Computed values

compound	space group	method	result	measured
ScYAg6	R-3m	PBEsol	density 8.710 g/cm³; mean distance to the nearest neighbour 2.834 Å; lattice constant a 4.715 Å; lattice constant c 23.20 Å; mean distance from the Sc site to its 8 nearest neighbours 2.850 Å	-
PtCu2 intermetallic	No. 225	PBEsol	density 11.48 g/cm³; mean distance to the nearest neighbour 2.473 Å; lattice constant a 5.712 Å; mean distance from the Cu site to its 4 nearest neighbours 2.473 Å	-
magnesium oxide (MgO)	No. 36	PBE	density 2.756 g/cm³; mean distance to the nearest neighbour 1.990 Å; lattice constant a 3.312 Å; lattice constant b 5.736 Å; lattice constant c 5.113 Å; mean distance from the Mg site to its 4 nearest neighbours 1.994 Å	MgO (periclase, Fm-3m): density 3.6 g/cm³ (specific gravity)
Sn2S3Se	P3m1	rev-vdW-DF2	density 5.018 g/cm³; mean distance to the nearest neighbour 2.686 Å; lattice constant a 3.692 Å; lattice constant c 11.57 Å; mean distance from the Sn site to its 6 nearest neighbours 2.698 Å	-
KYTiTaO6	No. 99	PBE+D3(BJ)	density 6.075 g/cm³; mean distance to the nearest neighbour 2.103 Å; lattice constant a 3.967 Å; lattice constant c 7.866 Å; mean distance from the Ti site to its 5 nearest neighbours 1.982 Å	-
ordered Sn2.5Si0.5Pb2	No. 160	PBE	density 6.412 g/cm³; mean distance to the nearest neighbour 2.863 Å; lattice constant a 4.689 Å; lattice constant c 59.19 Å; mean distance from the Pb site to its 4 nearest neighbours 2.993 Å	-
zirconium ditelluride (ZrTe2)	No. 205	rVV10	density 6.135 g/cm³; mean distance to the nearest neighbour 2.960 Å; lattice constant a 7.212 Å; shortest distance from Zr to another atom 2.960 Å	ZrTe2 (P-3m1): density 6.38 g/cm³
LaAg2	P6/mmm	PBEsol	density 8.396 g/cm³; mean distance to the nearest neighbour 2.927 Å; lattice constant a 4.766 Å; lattice constant c 3.566 Å; mean distance from the Ag site to its 3 nearest neighbours 2.751 Å	-
gallium bismuth chloride Ga2BiCl	No. 187	rev-vdW-DF2	density 5.430 g/cm³; mean distance to the nearest neighbour 2.658 Å; lattice constant a 3.716 Å; lattice constant c 19.63 Å; mean distance from the Cl site to its 3 nearest neighbours 2.675 Å	-
GeTi2C2Sn	No. 156	LDA	density 5.395 g/cm³; mean distance to the nearest neighbour 2.102 Å; lattice constant a 3.352 Å; lattice constant c 9.839 Å; mean distance from the Ti site to its first shell of neighbours 1.997 Å	-
tungsten trioxide (WO3)	No. 221	r²SCAN	density 7.036 g/cm³; mean distance to the nearest neighbour 1.898 Å; lattice constant a 3.796 Å; shortest distance from W to another atom 1.898 Å	a = 3.772 Å (powder); WO3 (P21/c): density 7.16 g/cm³
B2 YZn	-	PBE	density 5.617 g/cm³; mean distance to the nearest neighbour 3.094 Å; lattice constant a 3.573 Å; mean distance from the Zn site to its 8 nearest neighbours 3.094 Å	a = 3.577 Å
ordered PbS0.5Se0.5	No. 166	r²SCAN	density 7.780 g/cm³; mean distance to the nearest neighbour 3.020 Å; lattice constant a 4.297 Å; lattice constant c 21.04 Å; shortest distance from Pb to another atom 3.001 Å	-
CdBi2 intermetallic	No. 98	r²SCAN	density 8.394 g/cm³; mean distance to the nearest neighbour 2.995 Å; lattice constant a 8.937 Å; lattice constant c 5.255 Å; mean distance from the Bi site to its 4 nearest neighbours 3.009 Å	-
AgSn2 intermetallic	No. 166	PBE	density 7.825 g/cm³; mean distance to the nearest neighbour 3.063 Å; lattice constant a 3.296 Å; lattice constant c 23.36 Å; mean distance from the Sn site to its 12 nearest neighbours 3.299 Å	-
GeSn2C2	No. 160	rev-vdW-DF2	density 6.384 g/cm³; mean distance to the nearest neighbour 2.166 Å; lattice constant a 3.166 Å; lattice constant c 60.07 Å; mean distance from the Sn site to its first shell of neighbours 3.134 Å	-